First-principles data

Cs5AgBr4 (I4/mmm) by DFT-r2SCAN -> lowest ω_opt(Γ) (< 0 if imaginary) 13.52 cm⁻¹, ε∞ (isotropic average) 2.891, long-wavelength index of refraction (isotropic average) 1.700
Ge₄C (R3m, No. 160), +3% biaxial strain in the (0001) plane, other dimensions held by optPBE-vdW -> electronic density of states near the Fermi level (within about 0.2 eV) 0.111 states/eV per atom
La₂N (P3̄m1, No. 164) by SevenNet-l3i5 (machine-learned potential) (remark: doubtful: it relaxed to a cell whose proportions differ from the given one's by over 8%) -> Hill shear modulus 9.13 GPa, VRH Young's modulus 25.71 GPa, c11 70.20 GPa, c12 54.11 GPa, c13 29.55 GPa, c33 59.63 GPa
CsSiS₃ (P1̄, No. 2) by DFT-r2SCAN (remark: without LO-TO splitting) -> highest optical phonon frequency at Γ 559 cm⁻¹
BaCdIn₃ (I4̄m2, No. 119), -1% uniaxial strain along [100] by DFT-PBEsol -> electronic density of states near the Fermi level (within about 0.2 eV) 0.314 states/eV per atom, strain energy per atom 0.369 meV atom⁻¹, stress along the uniaxial loading direction (positive for tension) -0.543 GPa
Tl₃VO₄ (Imm2, No. 44), +1.5% uniaxial strain along [100] by DFT-r2SCAN (remark: without LO-TO splitting) -> highest optical phonon frequency at Γ 831 cm⁻¹
TeO₂ (C2, No. 5) by DFT-PBEsol -> cell volume per atom 14.9 Å^3/atom [experiment: TeO2 (P41212): volume 14.70 Å³/atom (diffraction)]
HgZn₄Te₃S₂ (P1, No. 1) by DFT-r2SCAN -> electron effective mass m* 0.12 m0
YPd (Cmcm, No. 63) by r²SCAN+rVV10 -> electronic density of states near the Fermi level (within about 0.2 eV) 0.633 states/eV per atom
YCuOTe (P4/nmm) by SevenNet-0 (machine-learned potential) -> incompressibility 81 GPa
NaAgAl₂S₄ (I4̄, No. 82), -1% biaxial strain in the (001) plane by HISS -> theoretical Eg (direct) 4.498 eV, strain energy per atom 0.675 meV atom⁻¹, average in-plane stress (σxx + σyy)/2 (tensile > 0) -0.496 GPa
La₂CaTiO₆ (R3̄, No. 148) by MS0 -> theoretical Eg (direct) 3.981 eV
Ag2Pd3Zn (P4/mmm) by DFT-r2SCAN (remark: without LO-TO splitting) -> highest optical phonon frequency at Γ 216 cm⁻¹
CsRb₃Fe₂O₄ (Amm2, No. 38) by DFT-r2SCAN (remark: without LO-TO splitting) -> highest optical phonon frequency at Γ 765 cm⁻¹
Sc₂TiAlC (P4/mmm, No. 123) by DFT-r2SCAN -> phonon-induced electrical resistivity parallel to the basal plane at 300 K 32.40 micro-ohm cm, phonon-limited electrical resistivity ρc at 300 K 25.54 micro-ohm cm, EPC constant λ 0.218, mean free path le of conduction electrons at 300 K 7.316 nm
In₂GaAlSb₄ (P3m1, No. 156) by PET-OMAD-S (machine-learned potential) -> c44 19.25 GPa, ν (Hill average) 0.289, empirical Vickers hardness estimate 3.308 GPa, polycrystalline longitudinal elastic wave velocity vl 3.723 km s⁻¹, polycrystalline shear wave velocity 2.026 km s⁻¹, ΘD (elastic) 212.8 K
KGdTe₂ (R3̄m, No. 166), +1.6% uniaxial strain along [0001] by TASK -> highest spin magnetic moment among all atomic sites 6.785 μB
GdCuO₂ (P6₃/mmc, No. 194), -3% biaxial strain in the (0001) plane, other dimensions held by rigid-ion Morse (force field) (remark: doubtful: it relaxed to a cell whose proportions differ from the given one's by over 8%) -> strain energy per atom 16.06 meV atom⁻¹, average in-plane stress (σxx + σyy)/2 (tensile > 0) -5.784 GPa
zincblende BeSe (F4̄3m, No. 216), -1.2% biaxial strain in the (111) plane by evGW0@r²SCAN -> theoretical Eg (direct) 6.153 eV [experiment: unstrained BeSe (zincblende, F-43m): smallest direct gap 5.5 eV (direct gap at zone centre)]
Rh2ZnGe (P4/mmm) by SCAN -> formation energy -0.50 eV per atom
In₂PSb (P3m1, No. 156) by DFT-r2SCAN -> formation energy -0.24 eV per atom
K₃H₂F (Immm, No. 71) by r²SCAN+D3(BJ) -> formation energy -1.20 eV per atom
AlBAs₂ (R3m, No. 160), -3% uniaxial strain along [1-100] by DFT-r2SCAN -> strain energy per atom 8.438 meV atom⁻¹, stress along the uniaxial loading direction (positive for tension) -4.947 GPa
Be₂C₃ (Pnnm, No. 58), +1.2% uniaxial strain along [010] by DFT-r2SCAN -> largest Be–ligand distance in the first coordination shell 2.364 Å, ⟨ε⊥⟩ -0.245 %